[SevenNet-0 (machine-learned potential)] CdCuAl4O8 (space group F-43m, cubic), -1% biaxial strain in the (001) plane: strain energy = 0.944 meV per atom, average of the two in-plane principal stresses (tension taken as positive) = -1.474 GPa
[DFT (PBEsol)] SrSi2 (space group P4132) (remark: without LO-TO splitting): maximum zone-center phonon frequency (no LO-TO splitting) = 420 cm^-1
[PET-OMat-S (machine-learned potential)] MgFeO2 (space group R-3m, rhombohedral), +3% uniaxial strain along [1-100], other dimensions held: strain energy = 6.527 meV per atom, tension-positive uniaxial stress = 6.933 GPa
[DFT (r2SCAN)] Ba2InVO6 (space group P4/mmm, tetragonal): ΔHf = -2.6 eV/atom
[DFT-LDA] BaZnVO4 (space group I4mm, tetragonal), at 5 GPa: N(E) within ~0.2 eV of EF = 0.386 states/eV per atom
[rSCAN] Cd (space group Fm-3m, cubic), at 8 GPa: volume per atom = 19 Å³ per atom; vs measured: Cd (P63/mmc) at ambient pressure: volume 21.59 Å³/atom (diffraction)
[DFT (r2SCAN)] WMoGe2Si2 (space group P4mm, tetragonal): ΔHf = -0.2 eV/atom
[DFT (PBE)] Cs2RbGaF6 (space group Fm-3m): shear modulus (VRH average) = 13.40 GPa, VRH Young's modulus = 35.37 GPa, elastic stiffness c11 = 64.77 GPa, elastic stiffness c12 = 16.52 GPa, elastic stiffness c44 = 8.85 GPa
[MACE-MPA-0 (machine-learned potential)] Sn2Ge3Si3 (space group Cm, monoclinic), +2% uniaxial strain along [100]: volume per atom = 25 Å³ per atom
[DFT (PBEsol)] BiSbSeTe2, 2D sheet: electron affinity χ = 4.6 eV
[MACE-MPA-0 (machine-learned potential)] Hf7ZrN8 (space group P-6m2, hexagonal), -2% biaxial strain in the (10-10) plane: volume per atom = 11 Å³ per atom
[DFT (r2SCAN)] orthorhombic CaTiO3 (remark: doubtful): hole effective mass (harmonic mean over directions) = 1.125 m_e
[DFT (r2SCAN)] TaW5N6 (space group P3m1): N(E) within ~0.4 eV of EF = 0.653 states/eV per atom
[SevenNet-0 (machine-learned potential)] Ga2AlAsSb2 (space group Imm2, orthorhombic), +4.5% shear strain between [001] and [100]: strain energy = 3.768 meV per atom, σ_shear = 0.968 GPa
[DFT (PBEsol)] GaAl4As5 (space group R3m), -1% biaxial strain in the (11-20) plane: εzz (z normal to the (11-20) plane) = 0.652 %
[SevenNet-0 (machine-learned potential)] TiCuAl2 (space group P4/mmm, tetragonal), on the lattice of CoCuAl2 (remark: doubtful: it relaxed to a cell whose proportions differ from the given one's by over 8%): elastic stiffness c44 = 123.8 GPa, Hill-averaged Poisson ratio = 0.383, longitudinal wave velocity of the polycrystalline aggregate = 7.464 km s⁻¹, isotropic aggregate VS = 3.248 km s⁻¹, Debye temperature derived from elastic moduli = 470.4 K
[DFT (PBEsol)] VO2(R): bulk modulus B0 = 249 GPa; vs measured: VO2 (monoclinic M1, P21/c): bulk modulus 213 GPa (300 K, high-pressure powder XRD)
[SevenNet-l3i5 (machine-learned potential)] BaPbAl4Te8 (space group P422, tetragonal), +3% biaxial strain in the (001) plane: volume per atom = 36 Å³ per atom
[DFT (PBE)] MgCr6Al2GaAs3 (space group P-6m2, hexagonal), -0.5% biaxial strain in the (0001) plane: volume per atom = 14 Å³ per atom
[vdW-DF] HfPt2Se6 (space group P-3m1), -0.5% uniaxial strain along [1-100]: N(E) within ~0.2 eV of EF = 0.112 states/eV per atom
[r2SCAN+D3(BJ)] Sb2Te3 (space group R-3m, rhombohedral): volume per atom = 33 Å³ per atom; vs measured: volume 31.24 Å³/atom (diffraction)
[DFT (PBEsol)] In2AlAs3 (space group Cc, monoclinic): a-axis lattice constant = 7.277 Å, b-axis lattice constant = 12.62 Å, c = 7.277 Å, ρ = 5.072 g cm⁻³, avg. NN distance rNN = 2.517 Å, conventional-cell β = 109.4 deg
[DFT (PBE)] WS2, sheet, -1.5% uniaxial strain in its plane, at right angles to a shortest lattice vector: strain energy = 3.131 meV per atom, uniaxial stress as force per unit width (positive for tension) = -2.131 N/m
[PBEsol0] CdZnNbVO7 (space group P1, triclinic): computed minimum direct energy gap = 5.085 eV